Computed values

Experiment gives ZnTe (P63mc) a band gap of 2.3 eV (nanostructure, micro-photoluminescence of single nanowires at room temperature). We ran hybrid DFT (HSE06) on wurtzite ZnTe in P63mc (-0.75% biaxial strain in the (10-10) plane) and found that its calculated VBM–CBM gap is 2.30 eV.

We ran DFT (r2SCAN) on AuSn2Sb in R-3m and found that its resistivity ρ at 300 K is 13.6 μΩ cm.

When K3MgCuBiO6 in C2 is calculated with DFT (r2SCAN) (remark: without LO-TO splitting), the highest phonon wavenumber at q = 0 (without LO–TO splitting) is 550 1/cm.

We ran DFT (r2SCAN) on wolframite-type InVO4 (ε_biax = -1.5% in the (001) plane) and found that its first-shell In bond distance (max.) is 2.259 Å and its relative change in the (001) interplanar spacing is 1.279 %.

When PdNi2Ge4 in R-3m (ε_biax = +4.5% in the (0001) plane) is calculated with GAM, the atomic volume is 17.1 Å³/atom.

When NaLiAu2Pb2Te4 in P2 is calculated with DD-r²SCANH, the calculated minimum direct energy gap is 2.205 eV.

We ran SevenNet-0 (machine-learned potential) on NbAuPd in Cmme (remark: without LO-TO splitting) and found that its highest phonon wavenumber at q = 0 (without LO–TO splitting) is 199 1/cm.

We ran hybrid DFT (HSE06) on Pt2PdSn in P4/mmm and found that its atomic volume is 16.1 Å³/atom.

We ran hybrid DFT (HSE06) on YTiIrZn in F-43m (lattice fixed to that of YScIrZn) and found that its N(E) within ~0.2 eV of E_F is 0.375 states/eV per atom and its average band velocity magnitude at E_F is 3.540 10⁵ m/s.

When VRhZn in P4/nmm (-1% biaxial strain in the (001) plane) is calculated with PET-OMAD-S (machine-learned potential), the atomic volume is 13.2 Å³/atom.

We ran hybrid DFT (HSE06) on Cd3Hg3S2Se4 in P-3m1 (lattice fixed to that of Cd3Sn3S2Se4) and found that its calculated VBM–CBM gap is 0.00 eV.

We ran DFT (PBEsol) on LaGaAsF in P4/nmm (remark: without LO-TO splitting) and found that its highest phonon wavenumber at q = 0 (without LO–TO splitting) is 279 1/cm.

When Cu2MgSnSe4 in I-42m is calculated with DFT (PBEsol), the softest optical mode frequency at q = 0 (negative if unstable) is 51.24 1/cm.

When Pt2CuLi in Fm-3m (lattice fixed to that of Pt2CuZn) is calculated with DFT (r2SCAN), the N(E) within ~0.2 eV of E_F is 0.675 states/eV per atom, the average band velocity magnitude at E_F is 3.958 10⁵ m/s, the ħω_p (directional average) is 5.742 eV and the product of resistivity and electron mean free path, averaged over directions is 8.975 10⁻¹⁶ Ω m².

When LaAl2Si2 in P-3m1 is calculated with r²SCAN+rVV10, the N(E) within ~0.2 eV of E_F is 0.361 states/eV per atom.

When MgCd3S2Te2 in Fmm2 is calculated with DFT (PBEsol), the softest optical mode frequency at q = 0 (negative if unstable) is 44.51 1/cm.